Simulation summary

Cr2AlB2 (Cmmm, #65) was studied in PBEsol, where its atomic volume equals 9.2 Å3/atom.
Within LDA, CaMgSn (P4/nmm) is found to have an atomic volume of 25.7 Å3/atom. In experiments on CaMgSn (Pnma), the volume is 26.68 Å³/atom (diffraction).
ZnInSn (P4/nmm, #129) was studied in PET-OMAD-S (machine-learned potential), where its atomic volume equals 23.3 Å3/atom.
Within r2SCAN, Ir3Rh (Pm-3m, #221) is found to have an atomic volume of 14.1 Å3/atom.
MnPtCu2 (I4/mmm) was studied in r2SCAN, where its atomic volume equals 13.2 Å3/atom.
Ba4SSe3 (Cmmm) (+2.4% biaxial strain in the (100) plane) was studied in PBEsol, where its atomic volume equals 35.3 Å3/atom.
Within PBEsol, ZrHfN2 (Pmmn) is found to have an atomic volume of 11.6 Å3/atom.
Within r2SCAN, TaOsP (P-62m, #189) is found to have an atomic volume of 14.3 Å3/atom.
orthorhombic BaSi2 was studied in PET-OMat-S+D3(BJ) (machine-learned potential), where its atomic volume equals 28.2 Å3/atom. In the lab, it shows a volume of 29.03 Å³/atom (diffraction).
Li4SrSb2 (R-3m, #166) was studied in PET-OMAD-S (machine-learned potential), where its atomic volume equals 22.4 Å3/atom.
Al2BP3 (P3m1) (-0.5% biaxial strain in the (0001) plane) was studied in vdW-DF-cx, where its atomic volume equals 17.5 Å3/atom.
Within HSE06, Fr2K2BrCl3 (Pm, #6) is found to have an atomic volume of 40.0 Å3/atom.
HZnOF (Pnma, #62) was studied in r2SCAN, where its atomic volume equals 9.3 Å3/atom. In experiments on it, the volume is 9.38 Å³/atom (diffraction).
Within r2SCAN, AlB3N4 (P-4m2) (at 12 GPa) is found to have an atomic volume of 6.7 Å3/atom.
Within LDA, ScGa2AlN4 (P3m1, #156) (biaxial ε∥ = -1.5%, (0001) plane) is found to have an atomic volume of 11.3 Å3/atom.
InGa2BP4 (R3m, #160) (biaxial ε∥ = -0.5%, (0001) plane) was studied in LDA, where its atomic volume equals 18.7 Å3/atom.